Calculated properties

Crystal & Symmetry & Case & Functional & Remark & Result & experiment \\
\hline
Mg$_2$GeO$_4$ & Fd-3m & temperature: 300 & r2SCAN & - & lattice thermal conductivity in its best direction at 300 K by the Boltzmann equation in r2SCAN 34.52 W/(m K); mean lattice thermal conductivity with one isotope of each element at 300 K by the Boltzmann equation in r2SCAN 36.04 W/(m K); share of the heat-carrying phonons' scattering that is by four-phonon collisions at 300 K by the Boltzmann equation in r2SCAN 2.4 %; free path beyond which half of the heat is carried at 300 K by the Boltzmann equation in r2SCAN 119.9 nm; lattice thermal conductivity along a at 300 K by the Boltzmann equation in r2SCAN 34.52 W/(m K); lattice thermal conductivity along b at 300 K by the Boltzmann equation in r2SCAN 34.52 W/(m K) & - \\
Si16BC14N & Pmm2 & temperature: 300, grain: 20 & r2SCAN & - & lattice thermal conductivity in its best direction at 300 K by the Boltzmann equation in r2SCAN 272.09 W/(m K); mean lattice thermal conductivity with one isotope of each element at 300 K by the Boltzmann equation in r2SCAN 290.86 W/(m K); share of the heat-carrying phonons' scattering that is by four-phonon collisions at 300 K by the Boltzmann equation in r2SCAN 1.2 %; free path beyond which half of the heat is carried at 300 K by the Boltzmann equation in r2SCAN 464.8 nm; lattice thermal conductivity along a at 300 K by the Boltzmann equation in r2SCAN 272.09 W/(m K); lattice thermal conductivity along b at 300 K by the Boltzmann equation in r2SCAN 255.69 W/(m K) & - \\
CuTeSeI & P2$_1$/c & temperature: 300 & r²SCAN+rVV10 & - & lattice thermal conductivity in its best direction at 300 K by the Boltzmann equation in r2SCAN 1.36 W/(m K); mean lattice thermal conductivity with one isotope of each element at 300 K by the Boltzmann equation in r2SCAN 0.81 W/(m K); share of the heat-carrying phonons' scattering that is by four-phonon collisions at 300 K by the Boltzmann equation in r2SCAN 12.8 %; free path beyond which half of the heat is carried at 300 K by the Boltzmann equation in r2SCAN 17.9 nm; lattice thermal conductivity along a at 300 K by the Boltzmann equation in r2SCAN 1.36 W/(m K); lattice thermal conductivity along b at 300 K by the Boltzmann equation in r2SCAN 0.77 W/(m K) & - \\
RbIrNbO6 & Cm & temperature: 300 & r2SCAN & without scattering by spins & lattice thermal conductivity in its best direction at 300 K by the Boltzmann equation in r2SCAN 1.83 W/(m K); mean lattice thermal conductivity with one isotope of each element at 300 K by the Boltzmann equation in r2SCAN 1.56 W/(m K); lattice thermal conductivity along a at 300 K by the Boltzmann equation in r2SCAN 1.51 W/(m K); lattice thermal conductivity along b at 300 K by the Boltzmann equation in r2SCAN 1.83 W/(m K); lattice thermal conductivity along c at 300 K by the Boltzmann equation in r2SCAN 1.49 W/(m K) & - \\
alpha-AlF$_3$ & - & temperature: 300 & r2SCAN & - & lattice thermal conductivity in its best direction at 300 K by the Boltzmann equation in r2SCAN 25.65 W/(m K); mean lattice thermal conductivity with one isotope of each element at 300 K by the Boltzmann equation in r2SCAN 20.70 W/(m K); share of the heat-carrying phonons' scattering that is by four-phonon collisions at 300 K by the Boltzmann equation in r2SCAN 7.2 %; free path beyond which half of the heat is carried at 300 K by the Boltzmann equation in r2SCAN 12.6 nm; lattice thermal conductivity along a at 300 K by the Boltzmann equation in r2SCAN 18.22 W/(m K); lattice thermal conductivity along b at 300 K by the Boltzmann equation in r2SCAN 18.22 W/(m K) & AlF3 (phase not stated): thermal conductivity = 0.31 W/(m K) (cross-plane, 0.194-0.544 um film on sapphire) \\
potassium niobium oxide KNbO$_2$ & P6$_3$/mmc & temperature: 300 & r2SCAN & - & lattice thermal conductivity in its best direction at 300 K by the Boltzmann equation in r2SCAN 35.99 W/(m K); mean lattice thermal conductivity with one isotope of each element at 300 K by the Boltzmann equation in r2SCAN 27.86 W/(m K); share of the heat-carrying phonons' scattering that is by four-phonon collisions at 300 K by the Boltzmann equation in r2SCAN 10.5 %; free path beyond which half of the heat is carried at 300 K by the Boltzmann equation in r2SCAN 31.0 nm; lattice thermal conductivity along a at 300 K by the Boltzmann equation in r2SCAN 35.99 W/(m K); lattice thermal conductivity along b at 300 K by the Boltzmann equation in r2SCAN 35.99 W/(m K) & - \\
terbium palladium oxide Tb$_2$Pd$_2$O$_7$ & Fd-3m & temperature: 300 & r2SCAN & - & lattice thermal conductivity in its best direction at 300 K by the Boltzmann equation in r2SCAN 11.56 W/(m K); mean lattice thermal conductivity with one isotope of each element at 300 K by the Boltzmann equation in r2SCAN 11.60 W/(m K); share of the heat-carrying phonons' scattering that is by four-phonon collisions at 300 K by the Boltzmann equation in r2SCAN 6.0 %; free path beyond which half of the heat is carried at 300 K by the Boltzmann equation in r2SCAN 182.9 nm; lattice thermal conductivity along a at 300 K by the Boltzmann equation in r2SCAN 11.56 W/(m K); lattice thermal conductivity along b at 300 K by the Boltzmann equation in r2SCAN 11.56 W/(m K) & - \\
K5SnP3 & P21/c & temperature: 300 & r²SCAN+rVV10 & - & lattice thermal conductivity in its best direction at 300 K by the Boltzmann equation in r2SCAN 0.74 W/(m K); mean lattice thermal conductivity with one isotope of each element at 300 K by the Boltzmann equation in r2SCAN 0.64 W/(m K); share of the heat-carrying phonons' scattering that is by four-phonon collisions at 300 K by the Boltzmann equation in r2SCAN 10.4 %; free path beyond which half of the heat is carried at 300 K by the Boltzmann equation in r2SCAN 15.1 nm; lattice thermal conductivity along a at 300 K by the Boltzmann equation in r2SCAN 0.65 W/(m K); lattice thermal conductivity along b at 300 K by the Boltzmann equation in r2SCAN 0.54 W/(m K) & - \\
KMg$_3$GeAs & P4/nmm & temperature: 300 & r2SCAN & - & lattice thermal conductivity in its best direction at 300 K by the Boltzmann equation in r2SCAN 6.09 W/(m K); mean lattice thermal conductivity with one isotope of each element at 300 K by the Boltzmann equation in r2SCAN 4.71 W/(m K); share of the heat-carrying phonons' scattering that is by four-phonon collisions at 300 K by the Boltzmann equation in r2SCAN 9.2 %; free path beyond which half of the heat is carried at 300 K by the Boltzmann equation in r2SCAN 18.1 nm; lattice thermal conductivity along a at 300 K by the Boltzmann equation in r2SCAN 6.09 W/(m K); lattice thermal conductivity along b at 300 K by the Boltzmann equation in r2SCAN 6.09 W/(m K) & - \\
Be$_2$SnGeP$_4$ & P-4m2 & temperature: 300 & r2SCAN & - & lattice thermal conductivity in its best direction at 300 K by the Boltzmann equation in r2SCAN 58.93 W/(m K); mean lattice thermal conductivity with one isotope of each element at 300 K by the Boltzmann equation in r2SCAN 58.41 W/(m K); share of the heat-carrying phonons' scattering that is by four-phonon collisions at 300 K by the Boltzmann equation in r2SCAN 5.5 %; free path beyond which half of the heat is carried at 300 K by the Boltzmann equation in r2SCAN 149.9 nm; lattice thermal conductivity along a at 300 K by the Boltzmann equation in r2SCAN 58.93 W/(m K); lattice thermal conductivity along b at 300 K by the Boltzmann equation in r2SCAN 58.93 W/(m K) & - \\
bismuth zirconium oxide BiZrO$_4$ & P-1 & - & r2SCAN & - & lattice thermal conductivity in its best direction at 300 K by the Boltzmann equation in r2SCAN 2.51 W/(m K) & - \\
sodium bismuth telluride NaBiTe$_2$ & Fd-3m & temperature: 300 & r²SCAN+rVV10 & - & lattice thermal conductivity in its best direction at 300 K by the Boltzmann equation in r2SCAN 1.19 W/(m K); mean lattice thermal conductivity with one isotope of each element at 300 K by the Boltzmann equation in r2SCAN 1.19 W/(m K); share of the heat-carrying phonons' scattering that is by four-phonon collisions at 300 K by the Boltzmann equation in r2SCAN 12.5 %; free path beyond which half of the heat is carried at 300 K by the Boltzmann equation in r2SCAN 15.5 nm; lattice thermal conductivity along a at 300 K by the Boltzmann equation in r2SCAN 1.19 W/(m K); lattice thermal conductivity along b at 300 K by the Boltzmann equation in r2SCAN 1.19 W/(m K) & NaBiTe2 (alloy, Fm-3m): thermal conductivity = 0.64 W/(m K) (300 K) \\